Calculated properties

PbAs₂S₄ (Pnma), external pressure of 4 GPa by DFT (LDA) => average electron effective mass 0.25 m_0
ScAlO₃ (C2/m), +1.5% isotropic strain within the (001) plane by DFT-PBEsol => longest Sc–X distance (X = first-shell neighbor) 2.195 Å, strain along the (001) plane normal -0.858 %
CeRuPO (P4/nmm) by DFT (LDA) => magnetic moment per atom 0.1 Bohr magnetons per atom; vs lab value: saturation moment per atom 0.3 μB (tetragonal ZrCuSiAs type, single crystal, in a saturating field, in the basal plane, magnetization)
PbSi₃C₄ (R3m) by DFT (LDA) (remark: doubtful: it includes the strain energy of another functional's geometry) => E_f 1.1 eV atom⁻¹
HfZrSi2O8 (I-4m2), -3% biaxial strain in the (110) plane by DFT-PBEsol => cell parameter a 6.613 Å, unit-cell edge length c 5.794 Å, crystallographic density Dx 5.961 g/cm³, average nearest-neighbor distance 1.701 Å, minimum first-shell distance around O 1.617 Å, longest O–X distance (X = first-shell neighbor) 1.618 Å
hexagonal diamond Si by WC => longitudinal sound velocity vl (polycrystalline) 8.680 km/s, isotropic aggregate VS 5.112 km/s, θD from the mean sound velocity 620.5 K; vs lab value: Si (Fd-3m): longitudinal speed of sound 8429 m/s, or 8.429 km/s, transverse speed of sound 5.39 km/s (single crystal); Si (diamond-type, Fd-3m): Debye temperature 636 K (calorimetric)
Ba₃O₂Se (P3̄m1) by LDA (VWN) => average electron effective mass 0.47 m_0
HfNbCrN₃ (P3m1), -1% uniaxial deformation along [0001] by DFT-PBEsol => mean atomic volume 10 A^3/atom